Computed values

HfNb4N5 (I4/m) | PBE | volume per atom 11 Å³ per atom
ZrRuBi (#189) | PET-OMat-S (machine-learned potential) | volume per atom 20 Å³ per atom
nickel oxide (#194) | PET-OMat-S (machine-learned potential) | volume per atom 9 Å³ per atom; vs experiment: NiO (Fm-3m): volume 9.11 Å³/atom (diffraction)
Li2TaNbO6 (Amm2) | SevenNet-0 (machine-learned potential) | volume per atom 15 Å³ per atom
B4 magnesium sulfide | vdW-DF-cx | volume per atom 23 Å³ per atom; vs experiment: MgS (Fm-3m): volume 17.61 Å³/atom (diffraction)
CsO3Cl (#160), +0.75% biaxial strain parallel to (11-20) | PET-OMat-S (machine-learned potential) | volume per atom 22 Å³ per atom; vs experiment: unstrained CsO3Cl (R3m): volume 19.67 Å³/atom (298 K, diffraction)
W2MoSi6 (C2/m), +0.75% biaxial strain in the (001) plane | PET-MAD-S 1.6 (machine-learned potential) | volume per atom 13 Å³ per atom
nickel selenide (#225), at 3 gigapascals | PBE | volume per atom 15 Å³ per atom; vs experiment: NiSe (P63/mmc) at ambient pressure: volume 15.51 Å³/atom (diffraction)
Ni3Cu3Sn2 (#25), at 6 gigapascals | PBE | volume per atom 13 Å³ per atom
titanium orthosilicate (#150) | r2SCAN | volume per atom 18 Å³ per atom
Ge2SbAuTe5 (#156) | LDA | volume per atom 26 Å³ per atom
RuAl2 (I4/mmm), at 8 GPa | MACE-MPA-0 (machine-learned potential) | volume per atom 13 Å³ per atom
PdCuNiSn (F-43m), at 7.5 GPa | SCAN | volume per atom 14 Å³ per atom
WMoSiN (#160), at 1.5 gigapascals | PBEsol | volume per atom 12 Å³ per atom
Ba2Mn2OSe2F2 (#139), ferromagnetic | PBEsol | volume per atom 19 Å³ per atom
Sr2MoCrO6 (#123), +1% biaxial strain parallel to (001) | PET-OMat-S (machine-learned potential) (remark: not the ground state) | volume per atom 13 Å³ per atom
CoNi3Si2 (#11), +2.4% biaxial strain parallel to (001) | PBEsol | volume per atom 11 Å³ per atom
cubic perovskite rubidium zinc fluoride | vdW-DF | volume per atom 15 Å³ per atom; vs experiment: RbZnF3 (P63/mmc): volume 14.50 Å³/atom (diffraction)
Ti2TaMo3 (#65), -2% biaxial strain parallel to (001) | PBEsol | volume per atom 15 Å³ per atom
ScGaO3 (#12), -2% axial strain in the [100] direction | PET-OMat-S+D3(BJ) (machine-learned potential) | volume per atom 12 Å³ per atom
alpha-magnesium orthosilicate | r2SCAN | volume per atom 10 Å³ per atom; vs experiment: volume 10.34 Å³/atom (diffraction)
scheelite-type sodium lanthanum tungstate (#82) | PET-MAD-S 1.6 (machine-learned potential) | volume per atom 14 Å³ per atom
L12 Co3Pt, at 5 gigapascals | SevenNet-l3i5 (machine-learned potential) | volume per atom 12 Å³ per atom
ZrHf2SiO8 (#44) | PBEsol | volume per atom 11 Å³ per atom